DFT results

Cu5Ag4 (I4/mmm, no. 139) by r2SCAN => unit-cell parameter a 2.912 Å, c lattice constant 29.92 Å, mass density 9.808 g/cm3, nearest-neighbor distance averaged over all atoms 2.607 Å
Hf7Mg2O16 (R-3, no. 148) by SOGGA (remark: doubtful: it includes the strain energy of another functional's geometry) => formation energy -3.37 eV atom⁻¹
Al2NP (Pmn21) by SOGGA11 => K0 123 GPa
Ag2Te (Cmcm, no. 63) by PBEsol => Hill-averaged shear modulus GH 11.15 GPa, Young's modulus (Voigt–Reuss–Hill average) 29.88 GPa, polycrystalline Poisson's ratio ν (Hill average) 0.340, longitudinal acoustic velocity (polycrystalline average) 2.460 km s⁻¹, polycrystalline shear wave velocity 1.210 km s⁻¹, Debye temperature ΘD from the average sound velocity 138.4 K [expt.: Ag2Te (α, monoclinic, P21/c): Debye temperature = 150 K (80 K)]
HfFeRhTl (F-43m) by SCAN => volume 15.9 Å3/atom
ordered Ge0.5Si0.5O2 (I4_1md, no. 109), (001) biaxial strain, ε = +3% by G0W0+BSE => refractive index n at 589 nm with electron-hole interaction 1.875
TiCoMnSi2 (I-4m2, no. 119) by PBEsol => net spin moment 0.51 Bohr magnetons per atom
Mn2CoFe3 (C2/m, no. 12) by OFR2 (remark: doubtful) => net spin moment 0.23 Bohr magnetons per atom
ordered Ga0.625Al0.375As (Cm, no. 8), pressure: 8 GPa by PBE0@PBE => calculated energy band gap 2.44 eV
calcite-type YbBO3 by rSCAN => volume 11.1 Å3/atom [expt.: YbBO3 (P63/mcm): volume = 10.53 Å³/atom (diffraction)]
chalcopyrite InCuS2, pressure: 3 GPa by HSE06 => volume 20.6 Å3/atom [expt.: InCuS2 (I-42d) at ambient pressure: volume = 21.22 Å³/atom (diffraction)]
NiLa3O (Pm-3m, no. 221) by r2SCAN => mass density 6.722 g/cm3, nearest-neighbor distance averaged over all atoms 2.681 Å, unit-cell parameter a 4.951 Å, mean distance d_avg of the 12 nearest atoms from the Ni site 3.501 Å
InWSr2O6 (Fm-3m, no. 225) by PBEsol => formation energy -2.39 eV atom⁻¹
AlNiGe (F-43m, no. 216) by WC => elastic stiffness constant C44 67.19 GPa, polycrystalline Poisson's ratio ν (Hill average) 0.307, longitudinal acoustic velocity (polycrystalline average) 5.937 km s⁻¹, polycrystalline shear wave velocity 3.135 km s⁻¹, Debye temperature ΘD from the average sound velocity 426.1 K
BiZrEr (P4/nmm, no. 129) by HSE06 => volume 28.1 Å3/atom
Al3Ga3ScN7 (Cm, no. 8) by MACE-MPA-0 (machine-learned potential) => lowest zone-center optical phonon frequency (negative if imaginary) 114.4 1/cm
CoRhCl6 (R-3), at 3 GPa by revTPSS => density of states within about 0.2 eV of the Fermi energy 0.880 states/eV per atom, DOS spin polarization near EF -9.19 %, largest atomic spin magnetic moment 2.439 μB
NiCoSe3 (R-3, no. 148) by PBEsol => formation energy -0.31 eV atom⁻¹
CoAg2GeSe4 (Pmn2_1, no. 31) by PBEsol (remark: not the ground state) => formation energy -0.09 eV atom⁻¹
CsTiSe2 (C2/c) by PBEsol+SOC => largest atomic spin magnetic moment 0.820 μB, largest absolute orbital contribution to an atom's magnetic moment 0.008 μB
C8O4Te2 (Pnnm, no. 58) by mBJ => calculated energy band gap 1.65 eV
Al5PdFe4 (P4/mmm, no. 123) by MACE-MPA-0 (machine-learned potential) => Hill-averaged shear modulus GH 85.26 GPa, Young's modulus (Voigt–Reuss–Hill average) 214.1 GPa, elastic stiffness constant C11 203.0 GPa, elastic stiffness constant C12 117.9 GPa, elastic stiffness constant C13 111.3 GPa, elastic stiffness constant C33 227.9 GPa
Al3Ti2Hf2 (P6/mmm, no. 191), +3% axial strain along [1-100] at fixed cross-section by r2SCAN => nearest-neighbor distance averaged over all atoms 2.676 Å, minimum first-shell distance around Al 2.621 Å, distance from Al to its farthest first-shell neighbor 3.012 Å
AgCuY2Se4 (Pm, no. 6) by PBEsol => volume 23.6 Å3/atom